(122) monoclinic Ga<sub>4</sub>Fe<sub>3</sub>V<sub>9</sub> surface (space group Pm) / r2SCAN / surface formation energy 2.2 J m-2
triclinic LiC<sub>5</sub>H<sub>3</sub>O<sub>4</sub>N<sub>2</sub>·H<sub>2</sub>O (space group P1) / HSE06 / E<sub>form</sub> -0.8 eV per atom
chalcopyrite silver aluminium selenide / r2SCAN / density 4.95 g/cm3 / formation energy ΔE<sub>cp</sub> relative to the most competing phases -50 meV atom⁻¹ / cohesion energy 3.62 eV per atom; vs experiment: density 5.07 g/cm³ (chalcopyrite, X-ray)
tetragonal Zr<sub>8</sub>Fe<sub>8</sub>Ca<sub>12</sub>Si<sub>3</sub>CO<sub>48</sub> (space group I-4) / r2SCAN+U / magnetic moment 0.0 μB/atom
triclinic Mo<sub>7</sub>NiBa<sub>24</sub>O<sub>48</sub> (space group P1) / r2SCAN / V/N 16 Å³/atom
(110) tetragonal GaCdAgTe<sub>3</sub> surface (space group I-42d), against: water / band alignment (HSE06, as a correction to r2SCAN+rVV10) / HSE06 driving force for photocatalytic H₂ evolution at pH 7 -0.09 eV / VBM offset below the O₂/H₂O redox level at pH 7 (HSE06) 0.20 eV / HSE06 limiting driving force for water splitting at pH 7 on the most stable surface -0.09 eV
(221) cubic CrV<sub>6</sub>Si surface (space group Pm-3) / r2SCAN / surface formation energy 2.8 J m-2
orthorhombic hafnium diarsenide (space group Pnma), silicon in an interstitial position / r2SCAN / relaxation volume of one Si interstitial 23.8 Å^3 / Si-induced change in net cell magnetic moment (one atom added) 0.00 μB
orthorhombic Ag<sub>2</sub>Sr (space group Imma) / r2SCAN+rVV10 / G 20 GPa / modulus of elasticity 53 GPa
(101) tetragonal PbGe<sub>3</sub> surface (space group P-4m2) / r2SCAN+rVV10 / surface formation energy 0.7 J m-2
Fe4Al3Si (space group P4/mmm), (001) surface / r2SCAN / surface formation energy 2.3 J m-2
(110) chalcopyrite copper indium diselenide surface / HSE06, as a correction to r2SCAN+rVV10 / HSE06 ionization potential of the most stable surface 5.58 eV / electron affinity χ calculated with HSE06 4.65 eV; vs experiment: CuInSe2 (chalcopyrite, I-42d): electron affinity 4.26 eV; CuInSe2 (I-42d): ionisation energy 5.65 eV (single crystal, (011) face, photoelectron spectroscopy)
LiWRu2 (space group Fm-3m), (210) surface / r2SCAN / electron work function 4.0 eV
MnNi6As (space group P4/mmm) / r2SCAN / E<sub>form</sub> -0.2 eV per atom
(011) triclinic Tl<sub>3</sub>GeTe<sub>3</sub> surface (space group P-1) / r2SCAN+rVV10 / surface formation energy 0.3 J m-2
LiPH2Se2 (space group C2/m) / r2SCAN+D4 / magnetic moment 0.0 μB/atom
(001) tetragonal RuMgSb surface (space group P4/nmm) / r2SCAN / meta-GGA (r2SCAN) adsorption energy for *H 0.18 eV / energy of adsorption of CH<sub>3</sub> (r²SCAN meta-GGA) 0.63 eV / atomic hydrogen adsorption energy minus CH<sub>3</sub> adsorption energy from the r²SCAN meta-GGA -0.44 eV
Tm2PbTe (space group #166) / r2SCAN+rVV10 / E<sub>form</sub> -1.1 eV per atom
Ca3UO6 (space group R-3), (11-20) surface / r2SCAN / surface formation energy 1.0 J m-2
majindeite (Mo<sub>3</sub>Mg<sub>2</sub>O<sub>8</sub>) / r2SCAN+U / theoretical band gap after filling with lithium 1.67 eV
rhombohedral strontium orthoborate (space group R-3c) / r2SCAN+U ΔSCF, scaled to measurement / estimated E<sub>abs</sub> (Ce³⁺, lowest 4f→5d) 3.43 eV
(015) orthorhombic TiY<sub>2</sub>N surface (space group Immm) / r2SCAN / surface formation energy 1.3 J m-2
LaNi3Cu2 (space group P6/mmm), (30-31) surface, no spin / r2SCAN / surface formation energy 1.7 J m-2
monoclinic In<sub>5</sub>Pd<sub>7</sub> (space group C2/m) / r2SCAN / density 10.69 g/cm3 / formation energy ΔE<sub>cp</sub> relative to the most competing phases 32 meV atom⁻¹ / cohesion energy 3.94 eV per atom / D(E<sub>F</sub>) 0.38 per eV per atom